First-principles data

LuInC3N6 in R3c was studied in hybrid DFT (HSE06), where its B0 equals 83 GPa.
Ca4As2ClI in R-3m was studied in DFT (LDA), where its conduction-band effective mass equals 0.40 m_0.
Within PET-OMAD-S (machine-learned potential), orthorhombic AgCu3Ta6 in Amm2 (remark: without LO-TO splitting) is found to have a highest phonon wavenumber at q = 0 (without LO–TO splitting) of 198 cm-1.
monoclinic Mg2N2Zn in C2/m was studied in hybrid DFT (HSE06), where its calculated direct gap Eg,dir equals 1.719 eV.
Within DFT (PBEsol), rhombohedral BClLa2 in R-3m is found to have an elastic-constant Debye temperature TD of 265.2 K.
Within AM05, triclinic La2NaO2S4Ta in P1 (remark: doubtful: it includes the strain energy of another functional's geometry) is found to have an energy relative to the composition-weighted average of NaLa2TaO6 and NaLa2TaS6 in their R3 forms of -63.88 meV atom⁻¹.
Cu (uniaxial strain ∥ [001]: +2%, transverse dimensions constant) was studied in DFT (r2SCAN), where its resistivity ρ at 300 K equals 1.8 μΩ-cm. As measured, unstrained Cu (fcc, Fm-3m) has a resistivity of 1.7 μΩ cm (298 K).
Within PBEsol on HSE06 bands+SOC, trigonal Ca2SnTe3 in P-3m1 is found to have a one-third of the trace of the electron mobility tensor at 300 K of 96.41 cm²/(V s), an electron mobility perpendicular to the c axis at 300 K of 124.2 cm²/(V s), a μe along c at 300 K of 40.80 cm²/(V s), a μp at 300 K (isotropic average) of 84.19 cm²/(V s), a basal-plane hole mobility at 300 K of 75.23 cm²/(V s) and a hole mobility parallel to c at T = 300 K of 102.1 cm²/(V s).
rhombohedral Ag2Cl6NaY in R-3 was studied in r2SCAN+SOC, where its atomic volume equals 26.0 Å³ per atom.
MgZrO3 in Imma was studied in hybrid DFT (HSE06), where its calculated direct gap Eg,dir equals 4.783 eV.
wurtzite ZnO in P63mc (+1.6% biaxial strain in the (11-20) plane) was studied in DFT (LDA), where its calculated direct gap Eg,dir equals 0.692 eV. In the lab, unstrained ZnO (P63mc) shows a band gap of 3.25 eV (direct).
L12 FePt3 (+1.5% [110] uniaxial strain) was studied in DFT (PBEsol) (remark: not the ground state), where its atomic volume equals 14.4 Å³ per atom. Measurements on unstrained FePt3 (Pm-3m) find a volume of 14.42 Å³/atom (diffraction).
Zr3N4 in R-3m (-1.6% biaxial strain in the (0001) plane) was studied in DFT (PBEsol), where its lowest Γ-point phonon frequency excluding acoustic modes (imaginary reported as negative) equals 93.66 cm-1, its κl,avg (300 K) equals 11.99 W/mK, its phonon thermal conductivity perpendicular to the c-axis at 300 K equals 13.44 W/mK, its lattice thermal conductivity in the c direction at 300 K equals 9.082 W/mK and its directionally averaged lattice thermal conductivity at 300 K without isotope scattering equals 12.22 W/mK.
tetragonal CoNbNiSi2 in I-4m2 was studied in DFT (PBEsol), where its transverse sound velocity vt of the polycrystalline aggregate equals 3.772 km/s and its elastic-constant Debye temperature TD equals 539.5 K.
Within HSE12s, rhombohedral AsGa2In3N4 in R3m is found to have an atomic volume of 15.8 Å³ per atom.
orthorhombic Li2Rb2SeTe in Imma (+2% [001] uniaxial strain) was studied in DD-r2SCANH+SOC, where its calculated VBM–CBM gap equals 3.80 eV.